Computed values

crystal & space group & case & functional & atomic volume [Å³/atom] & measured \\
\hline
tetragonal CdSc$_{2}$InN & P4/mmm, no. 123 & - & N12 & 17.8 & - \\
GaOCl & Pmmn & - & MACE-MPA-0+D3(BJ) (machine-learned potential) & 16.5 & - \\
monoclinic ordered CdS$_{0.2}$Se$_{0.2}$Te$_{0.6}$ & Cm, no. 8 & - & SevenNet-0 (machine-learned potential) & 32.8 & - \\
Zn5S4Te & I-4m2 & - & LDA & 20.1 & - \\
trigonal ScAgSe$_{2}$ & P3m1, no. 156 & - & r2SCAN & 23.9 & - \\
orthorhombic BaInZnGa$_{2}$ & F222, no. 22 & - & HSE06 & 24.0 & - \\
cubic LiPtIn$_{2}$ & Fm$\bar{3}$m, no. 225 & - & LDA & 16.7 & - \\
orthorhombic In$_{2}$Ga$_{4}$PAs$_{5}$ & Pmm2, no. 25 & - & PBEsol & 23.9 & - \\
hexagonal ordered Nb$_{2}$CSi$_{0.5}$Sn$_{0.5}$ & P$\bar{6}$m2, no. 187 & - & r2SCAN & 14.9 & - \\
tetragonal BaCaAgAu$_{2}$ & I$\bar{4}$m2, no. 119 & - & r2SCAN & 26.9 & - \\
tetragonal ordered In$_{0.5}$Ga$_{0.5}$Te & I4/mcm, no. 140 & - & PBEsol & 28.4 & - \\
tetragonal Ca$_{2}$LaInO & P4/mmm, no. 123 & - & AM05 & 23.7 & - \\
trigonal HfZrNbTe$_{6}$ & P3m1, no. 156 & - & LDA & 26.5 & - \\
monoclinic zirconium trisulfide (ZrS$_{3}$) & P2$_{1}$/m, no. 11 & +2.25% uniaxial strain along [100] & MACE-MPA-0+D3(BJ) (machine-learned potential) & 21.1 & - \\
rhombohedral BeZn$_{3}$S$_{4}$ & R3m, no. 160 & +2.4% uniaxial strain along [1-100] & r2SCAN & 18.5 & - \\
monoclinic Mg$_{3}$HfZr$_{5}$N$_{3}$ & Cm, no. 8 & - & PET-OMAD-S (machine-learned potential) & 17.3 & - \\
orthorhombic TiTa$_{2}$Ge$_{6}$ & C222, no. 21 & - & HSE06 & 15.8 & - \\
TaNO & I41md & -1.5% biaxial strain in the (001) plane & PBEsol & 12.9 & unstrained TaNO (P21/c): volume 10.76 Å³/atom (diffraction) \\
monoclinic ordered Cd$_{0.2}$Hg$_{0.8}$Se$_{0.2}$S$_{0.4}$Te$_{0.4}$ & Cm, no. 8 & - & PBEsol & 29.3 & - \\
tetragonal Li$_{2}$CsI$_{3}$ & P$\bar{4}$m2, no. 115 & at 4 GPa & BEEF-vdW & 32.5 & - \\
cubic TiIr$_{7}$ & Fm$\bar{3}$m, no. 225 & -2% biaxial strain in the (001) plane & HSE06 & 13.7 & - \\
orthorhombic ordered Hg$_{0.75}$Zn$_{0.25}$S$_{0.5}$Te$_{0.5}$ & Pmm2, no. 25 & +2.4% biaxial strain in the (001) plane & Stillinger-Weber (force field) & 28.1 & - \\
rhombohedral Hf$_{2}$CSb & R$\bar{3}$m, no. 166 & - & PET-OMat-S (machine-learned potential) & 17.7 & - \\
orthorhombic Fe$_{2}$Rh$_{4}$SnPb & Cmmm, no. 65 & - & PBEsol & 14.9 & - \\
rhombohedral CaNi$_{4}$O$_{8}$ & R$\bar{3}$m, no. 166 & +0.5% biaxial strain in the (0001) plane & PBEsol & 11.8 & - \\
orthorhombic VIr$_{3}$ & Pmmn, no. 59 & - & MACE-MPA-0 (machine-learned potential) & 14.0 & VIr3 (Pm-3m): volume 13.85 Å³/atom (diffraction) \\
trigonal ordered Sc$_{1.5}$Ga$_{0.5}$YN$_{3}$ & P3m1, no. 156 & - & PBEsol & 14.2 & - \\
orthorhombic PdIrGeSi & Cmmm, no. 65 & - & optPBE-vdW & 15.5 & - \\
monoclinic gallium antimonide (GaSb) & C2/m, no. 12 & - & HSE06 & 29.2 & - \\
monoclinic MgRuPb$_{2}$O$_{6}$ & C2/m, no. 12 & - & MACE-MPA-0 (machine-learned potential) & 12.8 & - \\
KMg4SbBi2 & P4/mmm & +1.6% uniaxial strain along [001] & WC & 31.4 & - \\
monoclinic Rb$_{2}$LaBiTe$_{4}$ & P2/m, no. 10 & - & vdW-DF3-opt1 & 38.6 & - \\